DFT (PBEsol) gives the (101) face of theta-Al2Cu (space group I4/mcm) (3.8 Å thick film) a WF of 4.27 eV.
DFT (PBEsol) predicts that the (100) face of CCOC (space group I4/mmm) (7.7 Å thick film) has a WF of 5.06 eV.
DFT (PBEsol) predicts that the (110) face of B2 CoFe (5.9 Å thick film) has an electronic density of states near the Fermi level (within about 0.2 eV) of 0.765 states/eV per atom and a highest spin magnetic moment among all atomic sites of 2.816 μB.
PBE+D3 gives Ag7In3 (space group P3m1) an electronic density of states near the Fermi level (within about 0.4 eV) of 0.325 states/eV per atom.
DFT (PBEsol) gives the (001) face of molybdenum hemicarbide (space group Pbcn) (10.4 Å thick film) a surface energy γ of 3.60 J/m^2.
DFT (PBEsol) predicts that the (001) face of ordered Ge0.5Si0.5O2 (space group P2_1) (7.0 Å thick film) has an ionization potential (IP) of 8.05 eV.
HSE06@PBE gives AlB3N4 (space group Amm2) a theoretical largest Eg near the Fermi energy of 4.619 eV and a theoretical gap between the highest occupied and lowest unoccupied levels of 4.619 eV.
DFT (PBEsol) predicts that YScTaNbO8 (space group P2) has a directionally averaged hole effective mass (harmonic mean) of 1.840 m_e and a mixing enthalpy with respect to P2 YScTa2O8 and P2 YScNb2O8 of -0.143 meV atom⁻¹.
Experiment gives bulk AlP (F-43m) a smallest direct gap of 3.62 eV. HSE06 hybrid DFT gives the (10-10) face of wurtzite aluminum monophosphide (space group P6_3mc) (16.8 Å thick film) a theoretical smallest valence-to-conduction band gap at the same k-point of 2.691 eV.
Experiment gives ZrTiO4 (alloy, Pbcn) a static permittivity of 46 (293 K, capacitance bridge at 1 kHz). DFT (PBEsol) predicts that ZrTiO4 (space group P21/m) has a low-frequency dielectric constant of 11.2.
r2SCAN meta-GGA gives orthorhombic yttrium orthochromite (remark: not the ground state) a net spin moment of 0.60 μ_B/atom.
PET-MAD-S 1.6 (machine-learned potential) predicts that K2PbSiTe4 (space group C2/m) has a Hill shear modulus of 13.11 GPa and an aggregate Young's modulus Y (VRH) of 33.99 GPa.
r2SCAN meta-GGA gives a Zn substitutional on Al (next to 9 Al and 3 Mo) in MoAl5 (space group P-1) (substituted fraction x = 1/30) an electronic density of states near the Fermi level (within about 0.4 eV) of 0.200 states/eV per atom.
DFT (PBE) gives MgSc2N2F2 (space group F-43m) a low-frequency dielectric constant of 10.8.
r2SCAN meta-GGA gives the (010) face of FeNiB (space group Ima2) (5.0 Å thick film) a net spin moment of 0.93 μ_B/atom.
DFT (PBE) gives a neutral vacant Si site (next to 2 Ge, 3 Si and 5 W) in ordered WGe0.5Si1.5 (space group Cmmm) (supercell size: 24 atoms) an electronic density of states near the Fermi level (within about 0.4 eV) of 0.323 states/eV per atom.
DFT (PBEsol) gives the (110) surface of AgAlTe2 (space group I-42d) (11.0 Å film) an ionization potential (IP) of 5.38 eV.
DFT (PBE) gives NbWTe4 (space group P-6m2) (remark: doubtful: the average over energy may be far from the value at the Fermi level itself, and can even change the other way) an electronic density of states near the Fermi level (within about 0.4 eV) of 0.463 states/eV per atom.
Experiment gives PbSe (Fm-3m) an electron affinity of 4.2 eV. DFT (PBE) predicts that the (001) face of clausthalite (lead monoselenide) (6.2 Å thick film) has a CBM depth below vacuum of 3.21 eV.
r2SCAN+rVV10 gives a Bi substitutional on Ta in TaW2MoN4 (space group P-3m1) (substituted fraction x = 1/4) (remark: doubtful: it includes the strain energy of another functional's geometry) a substitutional energy of 6.45 eV.
DFT (PBEsol) predicts that TiMo3N4 (space group P-6m2) has an electronic density of states near the Fermi level (within about 0.4 eV) of 0.441 states/eV per atom.
DFT (PBEsol) gives NaLiCrO4 (space group Cmcm) a mean atomic volume of 12.5 Å³ per atom.
DFT (PBEsol) gives a 2D slab of Janus PtSSe (space group P3m1) (4-layer) (remark: doubtful) a WF of 4.43 eV.
PBE+D3(BJ) gives chalcopyrite copper aluminum selenide (remark: doubtful: it includes the strain energy of another functional's geometry) an enthalpy of formation of -0.56 eV atom⁻¹.
PBE+D3(BJ) predicts that the (100) face of LaSbTe (space group P4/nmm) (6.5 Å thick film) has a WF of 4.19 eV.
DFT-LDA gives the (10-10) face of ScRuGe (space group P-62m) (17.8 Å thick film) an electronic density of states near the Fermi level (within about 0.2 eV) of 0.504 states/eV per atom.
PBE+D3(BJ) predicts that Si2GeN4 (space group P2_1/m) has a theoretical largest Eg near the Fermi energy of 3.653 eV and a theoretical gap between the highest occupied and lowest unoccupied levels of 3.653 eV.
HSE06@PBE gives a 2D slab of CdI2-type platinic oxide (2-layer) an ionization potential (IP) of 8.11 eV.
DFT (PBEsol) predicts that a Ti substitutional on Al in ordered Ga0.5Al0.5Sb (space group R3m) (substituted fraction x = 1/7) has a net spin magnetic moment per cell of 0.973 μB and a highest spin magnetic moment among all atomic sites of 0.736 μB.
In the lab, NiSe (P63/mmc) shows a volume of 15.55 Å³/atom (diffraction). PET-OMat-S (machine-learned potential) predicts that NiAs-type nickel monoselenide has a mean atomic volume of 15.4 Å³ per atom.
As measured, NaBr (Fm-3m) has an electron affinity of 0.4 eV (experimental parameter quoted from the review by Poole et al.). AM05 gives the (110) face of B1 sodium bromide (4.2 Å thick film) a CBM depth below vacuum of 1.63 eV.
DFT-LDA predicts that Cs2Cd2I5Br (space group I4/mmm) has a Debye temperature from elastic constants of 150.9 K.